Simulation summary

Mn₂NaP₂ in P3̄m1, no. 164 by r2SCAN → shear modulus 22 GPa, Young's modulus 57 GPa
CSb₂Te₂V₆ in R3̄m, no. 166 by PBEsol → shear modulus 60 GPa, Young's modulus 156 GPa
pyrochlore Sc2Si2O7 in Fd-3m by r2SCAN → shear modulus 165 GPa, Young's modulus 410 GPa [expt.: Sc2Si2O7 (beta (type C), C2/m): Young's modulus = 229 GPa (ceramic, 300 K, nanoindentation)]
HfSb in P2₁3, no. 198 by r2SCAN → shear modulus 59 GPa, Young's modulus 153 GPa
Mn3Ir in I4/mmm by r2SCAN → shear modulus 82 GPa, Young's modulus 205 GPa
Pb3InSe3Br in Pm-3m by r2SCAN+rVV10 → shear modulus 14 GPa, Young's modulus 37 GPa
LiBe4N3 in R-3m by r2SCAN → shear modulus 143 GPa, Young's modulus 332 GPa
AgNTeTh in P4/nmm, no. 129 by r2SCAN → shear modulus 41 GPa, Young's modulus 103 GPa
CMnV in P4/nmm, no. 129 by r2SCAN → shear modulus 90 GPa, Young's modulus 222 GPa
MgMn₂Pd₂Ti₃ in P4/mmm, no. 123 by r2SCAN+rVV10 → shear modulus 62 GPa, Young's modulus 163 GPa
FeInO₃ in C2/m, no. 12 by r2SCAN → shear modulus 52 GPa, Young's modulus 140 GPa
AgNbF6 in Fm-3m by r2SCAN → shear modulus 5.2 GPa, Young's modulus 14.6 GPa